[HSE06+D3] AlScCl6 (C2), fixed YAlCl6 cell (remark: without LO-TO splitting): top optical phonon = 379 cm⁻¹
[PET-MAD-S 1.6 (machine-learned potential)] ZnRa2SeO6 (Fm-3m) (remark: without LO-TO splitting): top optical phonon = 573 cm⁻¹
[PET-OMat-S (machine-learned potential)] Ga4HgSb4Te (R3m), uniaxial strain ∥ [11-20]: -2% (remark: without LO-TO splitting): top optical phonon = 211 cm⁻¹
[DFT-HSE06] delafossite InCuO2 (R-3m), uniaxial strain ∥ [11-20]: +0.75% (remark: without LO-TO splitting): top optical phonon = 674 cm⁻¹ [experiment: unstrained InCuO2 (3-layer polytype, R-3m): highest zone-centre phonon 678 cm⁻¹ (powder, Raman)]
[DFT-PBEsol] Ga4BAs3Sb2 (Cm) (remark: without LO-TO splitting): top optical phonon = 581 cm⁻¹
[DFT-PBEsol] Zn3Mg2SSe4 (R3m), +1.6% (10-10) biaxial strain (remark: without LO-TO splitting): top optical phonon = 325 cm⁻¹
[DFT-PBEsol] Ta3Mo3Ge2Si (P-62m) (remark: without LO-TO splitting): top optical phonon = 464 cm⁻¹
[optB88-vdW] V2Nb (Fd-3m) (remark: without LO-TO splitting): top optical phonon = 346 cm⁻¹
[PET-OMAD-S (machine-learned potential)] SnHfO4 (Cmmm) (remark: without LO-TO splitting): top optical phonon = 749 cm⁻¹
[DFT-HSE06] Nb2PtAl3 (Cmmm), +2% biaxial strain in the (001) plane, other dimensions held (remark: without LO-TO splitting): top optical phonon = 330 cm⁻¹
[DFT-PBEsol] CaLi2I4 (Cmmm) (remark: without LO-TO splitting): top optical phonon = 269 cm⁻¹
[DFT-PBEsol] HgK2SiSe4 (I-42m), uniaxial strain ∥ [001]: -2.4% (remark: without LO-TO splitting): top optical phonon = 390 cm⁻¹
[DFT-PBEsol] Ge5C3 (P-4m2) (remark: without LO-TO splitting): top optical phonon = 741 cm⁻¹
[PET-OMAD-S (machine-learned potential)] SrTe2 (I4/mcm) (remark: without LO-TO splitting): top optical phonon = 176 cm⁻¹
[DFT-PBEsol] Ca3BBiO3 (P63/mmc) (remark: without LO-TO splitting): top optical phonon = 1256 cm⁻¹
[PET-OMAD-S (machine-learned potential)] IrNaSSe (R3m) (remark: without LO-TO splitting): top optical phonon = 333 cm⁻¹
[DFT-HSE06] AgZnBa2N (P4/mmm) (remark: without LO-TO splitting): top optical phonon = 591 cm⁻¹
[MACE-MPA-0 (machine-learned potential)] Mn3ZnC (Pm-3m), -1.2% biaxial strain in the (110) plane (remark: without LO-TO splitting): top optical phonon = 591 cm⁻¹
[DFT-PBEsol] NbLuS4 (C2/c) (remark: without LO-TO splitting): top optical phonon = 430 cm⁻¹
[DFT-PBEsol] ZnHg4S3Se2 (R3m) (remark: without LO-TO splitting): top optical phonon = 308 cm⁻¹
[DFT-PBEsol] Ga5P2Sb3 (I-4m2) (remark: without LO-TO splitting): top optical phonon = 330 cm⁻¹
[PET-OMAD-S (machine-learned potential)] VZrC (C2/m) (remark: without LO-TO splitting): top optical phonon = 676 cm⁻¹
[optB88-vdW] CdI2-type SiS2 (remark: without LO-TO splitting): top optical phonon = 557 cm⁻¹ [experiment: SiS2 (bulk chain structure of edge-sharing tetrahedra, Ibam): highest zone-centre phonon 630 cm⁻¹ (Raman)]
[DFT-PBEsol] ScHf3Zr2 (P-62m) (remark: without LO-TO splitting): top optical phonon = 219 cm⁻¹